Relaxed structures from a DFT study of Nb on Be's site in BeO (P63mc)

They can include metastable forms and reference structures, such as a clean host or a free molecule. Learned potentials proposed many of the starting structures, and made any amorphous part.

A periodic cell (Be111NbO112, charge -2, atomic moments summing to 0.7 μB), relaxed in r2SCAN with forces of up to 0.24 eV/Å left:
224
Lattice="-1.3454 11.6517 -4.3705 -9.4179 6.991 4.3705 9.4179 -2.3303 8.741" pbc="T T T"
O -1.347 8.542 -2.722
O -2.689 10.85 -2.712
O 0.004 10.858 -2.727
O -4.037 13.195 -2.705
Be -1.344 10.099 -2.191
Be -2.662 12.445 -2.214
O 0.023 3.788 -0.454
O -1.433 5.597 -0.523
O -2.714 7.822 -0.534
O 0.001 7.812 -0.529
O -4.049 10.106 -0.531
O -1.348 10.109 -0.533
O 1.348 10.106 -0.538
O -5.383 12.414 -0.533
O -2.698 12.421 -0.527
O -6.704 14.725 -0.537
Be -2.744 6.28 0.004
Be -0.006 6.252 -0.005
Be -4.05 8.562 -0.003
Be -1.352 8.564 -0.002
Be 1.355 8.565 0
Be -5.393 10.87 0.008
Be -2.697 10.881 -0.006
Be 0.002 10.88 -0.005
Be -6.717 13.19 -0.003
Be -4.034 13.195 -0.007
Be -8.046 15.482 0.004
Be -5.37 15.523 -0.006
Be -9.367 17.765 -0.011
Be -1.42 4.029 0.078
O -6.69 8.532 1.605
O -4.03 8.549 1.649
O -0.006 10.867 1.649
O 2.687 10.873 1.64
O -8.036 10.961 1.636
O -6.698 13.234 1.643
O -4.036 13.198 1.647
O -1.355 13.194 1.64
O -5.371 15.542 1.643
O -4.045 3.883 1.655
O -1.37 3.93 1.71
O 1.384 3.929 1.703
O -5.376 6.199 1.651
O -2.705 6.237 1.667
O 0.004 6.23 1.659
O 2.71 6.235 1.666
O -1.344 8.548 1.652
O 1.35 8.55 1.652
O 4.044 8.54 1.655
O -5.39 10.869 1.659
O -2.695 10.868 1.651
O -9.413 13.239 1.663
O -8.061 15.53 1.659
O 0.013 1.595 1.762
Be 1.329 0.789 2.166
Be -2.694 3.104 2.179
Be 0.003 3.121 2.191
Be 2.694 3.093 2.19
Be -4.033 5.429 2.184
Be 4.033 5.417 2.187
Be -1.351 5.465 2.208
Be 1.356 5.467 2.212
Be -5.366 7.758 2.178
Be -2.69 7.778 2.191
Be 0.006 7.777 2.187
Be 2.702 7.783 2.194
Be -6.79 10.075 2.191
Be -4.048 10.097 2.183
Be -1.347 10.097 2.183
Be 1.353 10.106 2.183
Be 4.051 10.121 2.192
Be -5.381 12.422 2.183
Be -2.693 12.423 2.175
Be -0.006 12.424 2.175
Be -8.041 12.493 2.198
Be -9.416 14.774 2.191
Be -6.707 14.776 2.189
Be -4.034 14.753 2.179
Be -8.069 17.09 2.183
O -7.774 7.505 3.712
O 6.418 9.762 3.742
O 1.351 0.766 3.84
O 4.032 0.766 3.818
O -2.687 3.098 3.842
O 2.69 3.088 3.838
O 5.382 3.108 3.818
O -6.664 5.329 3.836
O -4.013 5.424 3.837
O 4.014 5.397 3.832
O 5.319 7.641 3.836
O -5.308 7.754 3.83
O -2.67 7.772 3.841
O 0.002 7.77 3.84
O 2.677 7.764 3.84
Nb -9.449 8.757 3.815
O -6.756 10.09 3.845
O -4.038 10.092 3.834
O -1.348 10.091 3.835
O 1.33 10.092 3.835
O 3.981 10.097 3.835
O -5.373 12.425 3.835
O -2.689 12.414 3.828
O -0.005 12.412 3.828
O -7.978 12.596 3.845
O -4.042 14.74 3.819
O -6.695 14.811 3.839
O 0.001 3.125 3.859
O 1.344 5.447 3.853
O -1.341 5.452 3.854
Be 0 1.551 4.347
Be 4.045 -0.769 4.37
Be 2.692 1.536 4.372
Be 5.379 1.552 4.419
Be -1.343 3.884 4.369
Be 1.348 3.879 4.37
Be 4.032 3.858 4.375
Be -5.364 6.187 4.36
Be -2.684 6.218 4.377
Be 0.003 6.219 4.385
Be 2.694 6.212 4.372
Be 5.356 6.153 4.373
Be 6.681 8.408 4.378
Be -6.68 8.486 4.361
Be -4.011 8.537 4.376
Be -1.335 8.541 4.381
Be 1.345 8.544 4.375
Be 4.038 8.538 4.356
Be -5.384 10.863 4.367
Be -2.692 10.865 4.367
Be -0.002 10.866 4.367
Be 2.686 10.873 4.362
Be 5.42 10.852 4.378
Be -4.031 13.19 4.365
Be -1.342 13.184 4.361
Be 1.349 13.183 4.356
Be -6.674 13.28 4.384
Be -2.689 15.502 4.36
Be -5.358 15.559 4.377
Be -7.994 11.064 4.452
O 2.656 1.543 6.014
O 5.261 1.625 5.976
O -1.348 3.878 6.015
O 1.343 3.875 6.011
O 4.01 3.905 6.013
O 6.697 3.92 6.008
O -5.377 6.206 6.012
O -2.689 6.217 6.019
O 0.003 6.209 6.027
O 2.692 6.218 6.015
O 5.37 6.21 6.023
O -6.719 8.533 6.009
O -4.029 8.537 6.02
O -1.337 8.532 6.03
O 1.344 8.533 6.028
O 4.037 8.537 6.017
O -2.689 10.85 6.011
O 0.004 10.85 6.015
O -5.382 10.859 6.013
O 2.693 10.854 6.024
O -1.341 13.144 6.008
O 1.364 13.145 6.01
O -4.045 13.153 6.008
O -2.713 15.389 5.975
Be 4.064 0.796 6.535
Be 0 3.095 6.539
Be 2.695 3.092 6.539
Be 5.365 3.077 6.539
Be 1.354 5.423 6.548
Be 4.045 10.086 6.549
Be -2.692 12.399 6.549
Be 0.009 12.396 6.549
Be 2.706 12.401 6.548
Be -1.338 14.705 6.525
Be 8.024 3.171 6.571
Be -4.029 5.44 6.554
Be -1.347 5.429 6.558
Be 4.032 5.431 6.552
Be 6.71 5.449 6.554
Be 0.003 7.75 6.588
Be -5.379 7.76 6.556
Be -2.689 7.767 6.573
Be 2.693 7.765 6.554
Be 5.378 7.766 6.555
Be -4.036 10.084 6.558
Be -1.341 10.084 6.558
Be 1.349 10.085 6.558
Be -4.045 14.705 6.559
Be 7.372 0.462 6.807
O 4.018 0.768 8.2
O 0.004 3.078 8.18
O 2.704 3.08 8.182
O 5.358 3.133 8.208
O -4.031 5.445 8.194
O -1.356 5.408 8.178
O 1.378 5.399 8.168
O 4.04 5.438 8.197
O 0.003 7.734 8.239
O -2.686 7.77 8.205
O 2.687 7.764 8.201
O -1.341 10.099 8.194
O 1.345 10.092 8.203
O -2.692 12.403 8.198
O 0.01 12.4 8.204
O -1.333 14.701 8.189
O 6.684 0.833 8.252
Be 5.358 1.564 8.704
Be 1.359 3.835 8.716
Be 4.027 3.88 8.731
Be -2.684 6.225 8.74
Be 2.695 6.205 8.717
Be -2.698 10.86 8.739
Be -1.34 13.171 8.732
Be 0.015 6.13 8.77
Be -1.352 8.545 8.762
Be 1.336 8.538 8.755
Be -0.001 10.861 8.75
O 1.405 3.726 10.34
O 0.063 5.798 10.294
O -2.687 6.175 10.345
O -1.341 8.675 10.357
Be 1.451 5.293 10.832
Be 2.722 3.032 10.924
Be -1.388 5.334 10.889
Be -0.001 8.1 11.089

A periodic cell (Be111NbO112, atomic moments summing to 2.3 μB), relaxed in r2SCAN with forces of up to 0.12 eV/Å left:
224
Lattice="-1.3454 11.6517 -4.3705 -9.4179 6.991 4.3705 9.4179 -2.3303 8.741" pbc="T T T"
O -1.347 8.544 -2.721
O -2.707 10.856 -2.712
O 0.003 10.871 -2.716
O -4.049 13.193 -2.725
Be -1.347 10.1 -2.186
Be -2.706 12.41 -2.135
O 0.047 3.592 -0.649
O -1.388 5.546 -0.535
O -2.704 7.797 -0.532
O 0.003 7.801 -0.534
O -4.045 10.098 -0.531
O -1.349 10.107 -0.531
O 1.347 10.105 -0.534
O -5.383 12.425 -0.535
O -2.714 12.414 -0.494
O -6.711 14.744 -0.538
Nb -0.109 1.597 -0.241
Be -1.351 4.036 0.005
Be -2.714 6.262 0.009
Be 0.015 6.261 -0.004
Be -4.043 8.555 0.003
Be -1.348 8.56 0.001
Be 1.354 8.56 0.001
Be -5.379 10.877 0.002
Be -2.697 10.87 0.015
Be 0 10.873 0.011
Be -6.719 13.204 -0.002
Be -4.041 13.204 0.013
Be -1.347 13.204 0
Be -8.054 15.508 0.002
Be -9.377 17.814 0.002
O -4.028 3.879 1.647
O -1.338 3.901 1.649
O -6.697 8.558 1.624
O -8.031 10.912 1.612
O 2.67 10.877 1.646
O -6.71 13.223 1.645
O -5.375 15.542 1.646
O 1.354 3.903 1.661
O -5.379 6.211 1.656
O -2.694 6.226 1.659
O 0.004 6.223 1.652
O 2.702 6.222 1.663
O -4.026 8.55 1.652
O -1.342 8.547 1.654
O 1.346 8.547 1.655
O 4.036 8.542 1.657
O -5.369 10.883 1.651
O -2.689 10.872 1.661
O -0.008 10.871 1.659
O -9.414 13.213 1.655
O -4.034 13.211 1.658
O -1.344 13.204 1.655
O -8.066 15.533 1.654
O -0.014 1.561 1.878
Be 1.35 0.773 2.224
Be -2.682 3.104 2.181
Be 0.009 3.128 2.239
Be 2.688 3.101 2.188
Be -4.03 5.437 2.189
Be 4.032 5.421 2.19
Be -1.343 5.454 2.194
Be 1.351 5.45 2.196
Be -5.355 7.77 2.191
Be -2.684 7.776 2.193
Be 0.001 7.772 2.188
Be 2.687 7.767 2.193
Be -6.712 10.109 2.177
Be -4.03 10.101 2.19
Be -1.348 10.097 2.192
Be 1.331 10.098 2.189
Be 3.993 10.094 2.183
Be -5.374 12.436 2.188
Be -2.688 12.429 2.186
Be -0.002 12.426 2.187
Be -8.046 12.468 2.191
Be -9.415 14.771 2.187
Be -6.715 14.772 2.187
Be -4.038 14.762 2.186
Be -8.069 17.089 2.186
O -7.763 7.6 3.74
O 6.31 9.814 3.715
O 4.041 0.777 3.84
O -2.68 3.103 3.834
O 2.682 3.095 3.844
O 5.379 3.098 3.84
O -6.689 5.373 3.837
O -4.02 5.429 3.837
O -1.343 5.441 3.842
O 1.34 5.438 3.846
O 4.013 5.397 3.841
O 5.313 7.648 3.839
O -5.302 7.768 3.838
O -2.667 7.77 3.843
O -0.001 7.764 3.841
O 2.665 7.75 3.843
O -6.713 10.113 3.827
O -4.026 10.102 3.84
O -1.351 10.096 3.843
O 1.31 10.094 3.84
O 3.914 10.084 3.833
O -5.368 12.436 3.838
O -2.685 12.428 3.837
O 0.002 12.426 3.838
O -8.006 12.546 3.84
O -6.705 14.795 3.838
O -4.038 14.757 3.831
O 1.361 0.766 3.873
O 0.001 3.132 3.882
Be 4.031 -0.773 4.368
Be 2.693 1.547 4.384
Be 5.382 1.551 4.373
Be -4.026 3.879 4.367
Be -1.346 3.892 4.387
Be 1.348 3.888 4.39
Be 4.025 3.861 4.375
Be -5.364 6.205 4.365
Be -2.684 6.216 4.374
Be -0.001 6.214 4.379
Be 2.682 6.199 4.377
Be 5.353 6.152 4.378
Be 6.65 8.426 4.378
Be -6.651 8.537 4.374
Be -4.002 8.546 4.376
Be -1.336 8.544 4.377
Be 1.333 8.54 4.376
Be 4.005 8.511 4.365
Be 5.236 10.809 4.373
Be -5.367 10.88 4.369
Be -2.689 10.876 4.373
Be -0.016 10.874 4.373
Be 2.634 10.872 4.377
Be -8.009 10.999 4.38
Be -4.029 13.201 4.369
Be -1.342 13.199 4.369
Be 1.347 13.203 4.371
Be -6.688 13.258 4.38
Be -2.69 15.514 4.351
Be -5.371 15.55 4.372
O 6.683 -0.77 5.989
O 2.692 1.552 6.033
O 5.383 1.552 6.031
O -1.347 3.891 6.036
O 1.35 3.888 6.04
O 4.033 3.873 6.027
O 6.716 3.894 6.018
O -5.379 6.215 6.019
O -2.686 6.216 6.028
O 0 6.214 6.034
O 2.687 6.206 6.031
O 5.371 6.198 6.029
O -6.721 8.54 6.027
O -4.028 8.544 6.026
O -1.338 8.542 6.03
O 1.341 8.541 6.029
O 4.03 8.537 6.017
O -5.383 10.866 6.021
O -2.691 10.867 6.023
O -0.004 10.871 6.023
O 2.681 10.87 6.025
O -4.041 13.18 6.016
O -1.344 13.188 6.019
O 1.352 13.192 6.018
O -2.702 15.481 5.981
Be 6.733 0.775 6.546
Be -1.347 14.739 6.547
Be 4.034 0.775 6.559
Be 0.001 3.103 6.553
Be 2.692 3.102 6.562
Be 5.38 3.107 6.559
Be 8.059 3.146 6.555
Be -4.035 5.44 6.551
Be -1.343 5.441 6.567
Be 1.342 5.438 6.571
Be 4.033 5.425 6.561
Be 6.721 5.444 6.558
Be -5.376 7.767 6.558
Be -2.688 7.77 6.555
Be 0.001 7.764 6.566
Be 2.689 7.763 6.552
Be 5.369 7.754 6.562
Be -4.037 10.093 6.558
Be -1.346 10.098 6.556
Be 1.339 10.098 6.557
Be 4.024 10.087 6.561
Be -2.692 12.416 6.556
Be 0.002 12.42 6.556
Be 2.695 12.42 6.556
Be -4.056 14.715 6.561
O 6.78 0.747 8.209
O 4.041 0.776 8.21
O 0.003 3.099 8.197
O 2.694 3.103 8.208
O 5.383 3.104 8.212
O -4.037 5.444 8.199
O -1.34 5.441 8.231
O 1.336 5.442 8.235
O 4.036 5.43 8.207
O -2.691 7.771 8.2
O 0.002 7.762 8.231
O 2.698 7.768 8.195
O -1.344 10.099 8.203
O 1.346 10.102 8.201
O -2.694 12.408 8.207
O 0.004 12.417 8.207
O -1.352 14.736 8.195
Be 5.389 1.551 8.744
Be 1.345 3.869 8.733
Be 4.034 3.879 8.746
Be -2.706 6.223 8.725
Be 2.703 6.22 8.732
Be -1.355 8.555 8.727
Be 1.365 8.555 8.723
Be -2.694 10.867 8.739
Be 0.002 10.872 8.742
Be -1.345 13.186 8.738
Be -0.005 6.217 8.773
O 1.349 3.852 10.368
O -1.369 8.579 10.363
O -0.018 6.223 10.519
Be 2.702 3.083 10.932
Be -1.487 5.341 10.87
Be 1.446 5.381 10.891
Be 0.016 7.932 10.878

A periodic cell (Be111NbO112, charge +2, atomic moments summing to 0.9 μB), relaxed in r2SCAN:
224
Lattice="-1.3454 11.6517 -4.3705 -9.4179 6.991 4.3705 9.4179 -2.3303 8.741" pbc="T T T"
O -1.345 8.55 -2.723
O -2.701 10.866 -2.719
O 0.008 10.873 -2.724
O -4.047 13.199 -2.718
Be -1.342 10.087 -2.168
Be -2.755 12.389 -2.111
O 0.034 3.386 -0.603
O -1.365 5.493 -0.535
O -2.693 7.784 -0.535
O 0.003 7.786 -0.535
O -4.038 10.099 -0.531
O -1.345 10.104 -0.534
O 1.346 10.102 -0.534
O -5.38 12.425 -0.531
O -2.7 12.421 -0.514
O -6.712 14.747 -0.536
Nb -0.067 1.511 -0.232
Be -1.412 4.013 0.029
Be -2.707 6.251 0.006
Be 0.007 6.253 0.006
Be -4.031 8.549 0.001
Be -1.343 8.552 0.006
Be 1.351 8.553 0.004
Be -5.375 10.877 0.004
Be -2.691 10.864 0.02
Be 0.002 10.867 0.017
Be -6.72 13.204 0
Be -4.043 13.207 0.019
Be -1.342 13.203 0.017
Be -8.047 15.501 0.004
Be -9.338 17.741 0.027
O -4.029 3.88 1.649
O -1.341 3.89 1.65
O -4.02 8.549 1.65
O -6.692 8.554 1.628
O -8.046 10.899 1.629
O 2.676 10.877 1.648
O -6.714 13.215 1.649
O -5.375 15.538 1.649
O 1.349 3.889 1.655
O -5.374 6.213 1.654
O -2.687 6.22 1.655
O 0.004 6.218 1.653
O 2.694 6.217 1.657
O -1.339 8.548 1.653
O 1.345 8.546 1.653
O 4.034 8.544 1.656
O -5.373 10.878 1.655
O -2.688 10.875 1.657
O -0.004 10.874 1.655
O -9.415 13.21 1.654
O -4.033 13.207 1.656
O -1.344 13.205 1.653
O -8.065 15.533 1.653
O -0.003 1.55 1.758
Be 1.399 0.744 2.246
Be -2.697 3.113 2.204
Be 2.703 3.109 2.204
Be 0.001 3.166 2.247
Be -4.025 5.438 2.19
Be 4.032 5.428 2.189
Be -1.343 5.463 2.202
Be 1.35 5.459 2.203
Be -5.335 7.765 2.179
Be -2.676 7.775 2.191
Be 0.002 7.776 2.192
Be 2.681 7.767 2.19
Be -6.703 10.111 2.172
Be -4.025 10.101 2.19
Be -1.345 10.098 2.194
Be 1.332 10.097 2.189
Be 3.988 10.091 2.177
Be -5.374 12.434 2.188
Be -2.688 12.428 2.191
Be 0 12.426 2.19
Be -8.052 12.469 2.179
Be -9.412 14.766 2.189
Be -6.714 14.765 2.188
Be -4.037 14.757 2.187
Be -8.049 17.076 2.198
O 4.04 0.778 3.84
O -2.682 3.103 3.839
O 2.687 3.099 3.842
O 5.382 3.105 3.839
O -6.687 5.391 3.834
O -4.017 5.43 3.837
O -1.339 5.435 3.844
O 1.342 5.433 3.845
O 4.021 5.413 3.839
O -7.81 7.656 3.766
O 5.333 7.7 3.834
O -5.311 7.764 3.835
O -2.668 7.767 3.841
O 0.001 7.763 3.843
O 2.673 7.756 3.841
O 6.428 9.925 3.782
O -6.73 10.096 3.84
O -4.03 10.1 3.84
O -1.349 10.097 3.842
O 1.32 10.095 3.84
O 3.954 10.088 3.835
O -5.377 12.431 3.839
O -2.687 12.429 3.839
O 0 12.429 3.839
O -8.04 12.49 3.836
O -6.715 14.777 3.838
O -4.037 14.757 3.834
O 1.355 0.77 3.854
O 0.002 3.114 3.858
Be -2.691 15.505 4.341
Be 4.032 -0.775 4.371
Be 2.699 1.552 4.388
Be 5.38 1.559 4.371
Be -4.028 3.88 4.374
Be -1.347 3.889 4.389
Be 1.353 3.886 4.388
Be 4.033 3.871 4.376
Be -5.343 6.2 4.374
Be -2.678 6.216 4.375
Be 0.002 6.216 4.378
Be 2.684 6.204 4.375
Be 5.354 6.164 4.375
Be 6.642 8.371 4.406
Be -3.987 8.548 4.376
Be -1.334 8.546 4.375
Be 1.333 8.542 4.374
Be 3.995 8.519 4.374
Be -6.567 8.56 4.401
Be -5.353 10.889 4.376
Be -2.685 10.877 4.374
Be -0.013 10.875 4.373
Be 2.634 10.873 4.376
Be 5.19 10.886 4.407
Be -7.98 11.004 4.402
Be -6.7 13.244 4.377
Be -4.031 13.2 4.368
Be -1.343 13.196 4.369
Be 1.343 13.201 4.368
Be -5.378 15.543 4.368
O 6.695 -0.77 5.999
O 2.692 1.552 6.028
O 5.383 1.554 6.028
O -1.344 3.887 6.034
O 1.349 3.885 6.033
O 4.036 3.878 6.024
O 6.722 3.893 6.019
O -5.375 6.214 6.021
O -2.683 6.214 6.029
O 0.002 6.213 6.039
O 2.688 6.208 6.029
O 5.375 6.207 6.023
O -6.719 8.541 6.024
O -4.027 8.545 6.025
O -1.338 8.545 6.03
O 1.342 8.542 6.03
O 4.032 8.54 6.021
O -5.383 10.868 6.022
O -2.69 10.874 6.025
O -0.003 10.876 6.024
O 2.684 10.87 6.024
O -4.041 13.19 6.019
O -1.344 13.204 6.028
O 1.353 13.194 6.019
O -2.701 15.503 5.999
Be 6.715 0.786 6.538
Be 8.061 3.146 6.548
Be -4.066 14.72 6.546
Be -1.343 14.741 6.537
Be 4.031 0.776 6.557
Be 0.003 3.102 6.553
Be 2.696 3.102 6.558
Be 5.379 3.111 6.555
Be -4.029 5.434 6.553
Be -1.345 5.437 6.553
Be 1.349 5.434 6.554
Be 4.034 5.427 6.557
Be 6.722 5.442 6.558
Be 5.356 7.747 6.572
Be -5.355 7.761 6.569
Be -2.684 7.771 6.552
Be 0.001 7.771 6.551
Be 2.685 7.763 6.552
Be -4.03 10.097 6.559
Be -1.345 10.102 6.553
Be 1.336 10.099 6.556
Be 4.007 10.084 6.572
Be -2.692 12.42 6.554
Be 0.003 12.422 6.554
Be 2.693 12.419 6.558
O 4.038 0.776 8.21
O 6.758 0.757 8.212
O 0.003 3.101 8.202
O 2.696 3.104 8.207
O 5.386 3.107 8.21
O -4.036 5.441 8.203
O -1.337 5.441 8.24
O 1.342 5.441 8.237
O 4.042 5.434 8.205
O -2.691 7.773 8.203
O 0.003 7.761 8.237
O 2.698 7.77 8.201
O -1.344 10.103 8.206
O 1.347 10.102 8.205
O -2.69 12.429 8.209
O 0.004 12.43 8.209
O -1.346 14.794 8.21
Be 5.36 1.569 8.748
Be 1.351 3.859 8.719
Be 4.038 3.884 8.74
Be -2.715 6.229 8.712
Be 0.005 6.216 8.671
Be 2.717 6.225 8.719
Be -1.361 8.561 8.719
Be 1.368 8.56 8.719
Be -2.693 10.873 8.738
Be 0.002 10.874 8.738
Be -1.342 13.176 8.746
O 1.357 3.857 10.374
O -1.362 8.566 10.375
O -0.003 6.211 10.587
Be -1.463 5.368 10.767
Be 1.471 5.371 10.818
Be 0.007 7.908 10.82
Be 2.72 3.075 10.918

A periodic cell (Be111NbO112, charge -4, atomic moments summing to 0.7 μB), relaxed in r2SCAN with forces of up to 0.18 eV/Å left:
224
Lattice="-1.3454 11.6517 -4.3705 -9.4179 6.991 4.3705 9.4179 -2.3303 8.741" pbc="T T T"
O -1.355 8.542 -2.719
O -2.693 10.848 -2.717
O 0.005 10.84 -2.712
O -4.033 13.204 -2.691
Be -1.351 10.098 -2.185
Be -2.666 12.448 -2.209
O -1.422 5.76 -0.603
O -5.38 12.44 -0.557
O 0.021 7.849 -0.531
O -2.743 7.865 -0.534
O -4.047 10.122 -0.549
O -1.344 10.118 -0.534
O 1.358 10.12 -0.536
O -2.697 12.426 -0.521
O -6.704 14.729 -0.54
O -0.017 3.901 -0.416
Be -0.024 6.223 -0.039
Be -2.726 6.284 -0.018
Be -4.066 8.591 0.002
Be -1.354 8.562 -0.011
Be 1.359 8.572 -0.001
Be -5.383 10.898 0.047
Be -2.7 10.884 -0.002
Be 0.005 10.88 -0.003
Be -6.707 13.194 -0.006
Be -4.039 13.204 -0.003
Be -8.041 15.473 0.007
Be -9.369 17.725 0.004
Be -1.409 3.517 0.137
O -0.001 6.224 1.649
O -6.742 8.51 1.61
O -1.346 8.549 1.649
O 4.039 8.536 1.647
O -4.047 8.566 1.649
O -2.657 10.878 1.648
O 2.683 10.887 1.637
O -8.06 11.032 1.621
O -5.254 10.966 1.604
O -4.011 13.241 1.644
O -1.35 13.207 1.641
O -9.4 13.265 1.642
O -6.681 13.263 1.633
O -5.37 15.567 1.641
O -4.07 3.902 1.668
O -1.389 3.897 1.749
O 1.378 3.926 1.718
O -5.395 6.218 1.655
O -2.712 6.243 1.658
O 2.707 6.235 1.666
O 1.351 8.554 1.655
O 0.003 10.87 1.65
O -8.056 15.539 1.658
O 0.028 1.562 1.781
Be 1.336 0.779 2.17
Be -2.715 3.106 2.199
Be -0.006 3.102 2.185
Be 2.693 3.1 2.177
Be -4.045 5.45 2.177
Be -1.36 5.446 2.155
Be 4.025 5.412 2.182
Be 1.345 5.463 2.196
Be -5.401 7.801 2.193
Be -2.707 7.786 2.177
Be -0.001 7.769 2.171
Be 2.7 7.782 2.194
Be -4.068 10.134 2.166
Be -1.343 10.099 2.177
Be 1.359 10.111 2.186
Be 4.049 10.129 2.219
Be -5.367 12.414 2.166
Be -2.693 12.431 2.165
Be -0.009 12.429 2.172
Be -8.019 12.515 2.199
Be -9.415 14.777 2.2
Be -6.7 14.785 2.187
Be -4.033 14.77 2.171
Be -8.064 17.092 2.187
Be -7.417 9.797 2.449
O -7.767 7.424 3.744
O 6.468 9.724 3.717
O 1.354 0.766 3.85
O 4.029 0.777 3.814
O 2.684 3.093 3.839
O 5.373 3.113 3.81
O -6.656 5.306 3.84
O -4.021 5.445 3.834
O 4.003 5.399 3.833
O -1.346 5.459 3.841
O 1.335 5.451 3.85
O 5.308 7.634 3.836
O -5.322 7.779 3.835
O -2.676 7.782 3.834
O -0.004 7.774 3.833
O 2.665 7.756 3.838
Nb -9.414 8.791 3.799
O -4.01 10.112 3.832
O -1.342 10.094 3.833
O 1.318 10.095 3.833
O 3.94 10.065 3.808
O -2.689 12.425 3.823
O -0.021 12.42 3.826
O -5.349 12.463 3.832
O -7.955 12.62 3.833
O -6.687 14.829 3.836
O -4.041 14.758 3.811
O -2.701 3.112 3.854
O -0.001 3.123 3.866
O -6.669 10.162 3.874
Be -0.001 1.553 4.348
Be -5.381 6.216 4.35
Be 4.034 8.566 4.347
Be -5.36 10.896 4.33
Be 2.708 10.876 4.348
Be 4.047 -0.756 4.373
Be 2.689 1.544 4.374
Be 5.37 1.564 4.417
Be -4.034 3.89 4.364
Be -1.349 3.895 4.357
Be 1.342 3.886 4.365
Be 4.022 3.863 4.376
Be -2.688 6.228 4.363
Be -0.007 6.224 4.374
Be 2.683 6.217 4.373
Be 5.343 6.154 4.375
Be 6.682 8.392 4.372
Be -6.775 8.534 4.365
Be -1.34 8.545 4.373
Be 1.343 8.548 4.371
Be -4.029 8.56 4.361
Be -2.686 10.871 4.359
Be -0.001 10.87 4.364
Be -8.003 11.025 4.446
Be -4.03 13.207 4.361
Be -1.352 13.191 4.36
Be 1.328 13.194 4.358
Be -6.667 13.286 4.373
Be -2.697 15.506 4.356
Be -5.359 15.571 4.376
O 2.645 1.556 6.016
O 5.228 1.649 5.963
O -1.345 3.898 6.01
O 1.336 3.89 6.012
O 3.994 3.922 6.014
O 6.671 3.938 5.99
O -5.379 6.22 6.009
O -2.691 6.232 6.013
O -0.003 6.222 6.023
O 2.68 6.232 6.017
O 5.355 6.218 6.019
O -6.722 8.534 6.028
O -4.028 8.545 6.016
O -1.337 8.54 6.027
O 1.335 8.543 6.027
O 4.03 8.544 6.011
O -5.374 10.867 6.016
O -2.687 10.855 6.008
O 0 10.855 6.011
O 2.689 10.866 6.011
O -4.052 13.148 6.011
O -1.347 13.138 6.006
O 1.35 13.153 6.01
O -2.736 15.353 5.964
Be 4.056 0.808 6.542
Be -0.004 3.107 6.535
Be 2.686 3.106 6.542
Be 5.358 3.092 6.543
Be -5.383 7.772 6.547
Be -4.042 10.093 6.55
Be 4.05 10.1 6.525
Be -2.699 12.399 6.549
Be 2.696 12.409 6.546
Be -1.349 14.696 6.532
Be 8.017 3.201 6.591
Be -1.351 5.443 6.554
Be 1.345 5.438 6.554
Be 4.017 5.446 6.56
Be -4.032 5.458 6.551
Be 6.697 5.455 6.564
Be -2.69 7.778 6.574
Be 0.001 7.758 6.599
Be 2.691 7.781 6.566
Be 5.369 7.776 6.556
Be -1.343 10.091 6.56
Be 1.353 10.096 6.553
Be 0.005 12.399 6.551
Be -4.063 14.694 6.562
Be 7.357 0.492 6.855
O 3.976 0.785 8.198
O 6.534 0.905 8.204
O -0.004 3.087 8.176
O 2.682 3.097 8.186
O 5.326 3.179 8.205
O -1.37 5.415 8.171
O 1.357 5.414 8.173
O -4.032 5.46 8.193
O 4.014 5.466 8.203
O -0.003 7.739 8.25
O -2.691 7.781 8.206
O 2.683 7.783 8.205
O -1.343 10.105 8.191
O 1.347 10.106 8.189
O -2.703 12.398 8.195
O 0.007 12.399 8.2
O -1.337 14.666 8.196
Be 5.302 1.615 8.713
Be 1.344 3.854 8.729
Be 4.009 3.914 8.738
Be 2.676 6.239 8.745
Be -2.707 10.859 8.74
Be -1.348 13.155 8.738
Be 7.064 -0.637 8.76
Be -0.007 6.131 8.789
Be -2.689 6.238 8.752
Be -1.354 8.555 8.785
Be 1.347 8.558 8.775
Be 0.006 10.864 8.755
O 1.382 3.713 10.345
O -0.013 5.735 10.299
O -2.69 6.174 10.351
O -1.365 8.695 10.364
Be 2.711 3.044 10.931
Be -1.426 5.283 10.878
Be 1.407 5.293 10.883
Be -0.017 8.165 11.141
